Formula & Symmetry & Case & Method & Remark & Result & observed \\
\hline
CoPt2Cu & Pmmm & (110) surface, 8.6 Å film & revPBE & - & electronic density of states near the Fermi level (within about 0.2 eV) 0.984 states/eV per atom; max. atomic spin moment ms 1.994 μB & - \\
(11-20)-oriented NiFe surface & #166 & 7.4 Å film & PBEsol & - & mean NN distance 2.395 angstrom; slab thickness between the outermost nuclei 6.135 angstrom; separation of the closest pair of atoms 2.375 angstrom & - \\
inverse perovskite Sc3AlC & - & neutral C vacancy defect, 40-atom cell & LAK & - & electronic density of states near the Fermi level (within about 0.4 eV) 0.259 states/eV per atom & - \\
barium calcium tungstate (Ba2CaWO6) & #87 & - & PBEsol & - & computed energy gap 2.93 eV & band gap = 3.6 eV (powder, diffuse reflectance) \\
MgZn2O3 & #156 & Cu on the Zn site (site 3 of 4), 25% Cu & r2SCANh & doubtful & total spin magnetic moment of the cell 0.360 μB; max. atomic spin moment ms 0.225 μB & - \\
Li4AgCuSb2 & #160 & - & SevenNet-l3i5 (machine-learned potential) & - & minimum optical phonon frequency ω_min at the Γ point (imaginary modes negative) 40.96 cm^-1 & - \\
Co2NiSi6 & P-3m1 & (11-20) surface, 3.8 Å film & PBEsol & - & mean NN distance 2.280 angstrom; slab thickness between the outermost nuclei 2.089 angstrom; separation of the closest pair of atoms 2.261 angstrom & - \\
PbSnSe3 & #160 & two-dimensional crystal, 1 layer & vdW-DF-cx & doubtful & electron work function 5.87 eV & - \\